Computed values

PBEsol run on ZrMgLi2Se3S (Pm) finished: computed band gap Eg = 0.41 eV
PBEsol run on L12 FeNi3 (Pm-3m) finished: a = 3.488 Å, crystal density = 9.074 g/cm^3, average nearest-neighbor distance = 2.467 Å, mean bond length at the Ni site for 12-fold coordination = 2.467 Å [measured: a = 3.54 Å (L1_2)]
PBEsol run on CsKIn3 intermetallic (I4/mmm) finished: Hill-averaged shear modulus GH = 9.10 GPa, VRH Young's modulus = 23.50 GPa, elastic stiffness constant C11 = 49.80 GPa, elastic stiffness constant C12 = 6.41 GPa, elastic stiffness constant C13 = 7.26 GPa, elastic stiffness constant C33 = 30.70 GPa
r2SCAN run on KTaO3 (potassium tantalum oxide) (C2/c) finished: volume per atom = 16.1 Å³/atom [measured: KTaO3 (Pm-3m): volume 12.69 Å³/atom (298 K, diffraction)]
rev-vdW-DF2 run on TiNb2Ru6Al3 intermetallic (I4/mmm), neutral ruthenium vacancy (next to 4 Al, 2 Nb and 2 Ti), 24 atoms per supercell finished: density of states within about 0.4 eV of the Fermi energy = 0.366 states/eV per atom
r2SCAN run on BiSnO2Br (Fmm2) finished: average electron effective mass = 0.32 m₀
HSE06 run on CuMgBa4Ge4O14 (P-4) finished: computed band gap Eg = 3.98 eV
r2SCAN run on IrNi2Ge (iridium nickel germanide) (P4/mmm), ruthenium at the iridium position, 1 in every 8 substituted finished: a = 3.618 Å, unit cell dimension c = 3.731 Å, average of the 12 shortest interatomic distances from the doping site = 2.585 Å, volume change per atom = -0.177 %
HISS run on Ba11SrZn12Ga4 intermetallic (P1) finished: density of states within about 0.4 eV of the Fermi energy = 0.684 states/eV per atom
rMS-RPBEl run on CaBSi (P-6m2), carbon at the boron position, 12.5% C-doped finished: density of states within about 0.4 eV of the Fermi energy = 0.324 states/eV per atom
r2SCAN+SOC run on Zr2PdAl3 intermetallic (R-3m) finished: density of states within about 0.4 eV of the Fermi energy = 0.799 states/eV per atom
vdW-DF run on YRh3B2 (P6/mmm), Cl substituting for B, 1 in 12 finished: density of states within about 0.4 eV of the Fermi energy = 0.379 states/eV per atom
HSE06+D3 run on PtSnSSe3 (Cm), 2D form, layer count 2 finished: average nearest-neighbor distance = 2.477 Å, vertical height h between the lowest and highest atoms = 8.776 Å, mean spacing of neighbouring layers = 5.907 Å
r2SCAN+D3(BJ)-ATM run on CaF2 (Fm-3m), Hf substituting for Ca, 1 in 8 finished: M_tot per cell = 2 μB, largest atomic spin magnetic moment = 0.984 μB
r2SCAN run on Cs3Ag3P2 (cesium silver phosphide) (R-3m), neutral hydrogen interstitial defect, 32 atoms per supercell finished: maximum host-atom displacement Δr_max = 0.402 Å
LDA run on NiTeS2 (R-3m) finished: computed band gap Eg = 0.00 eV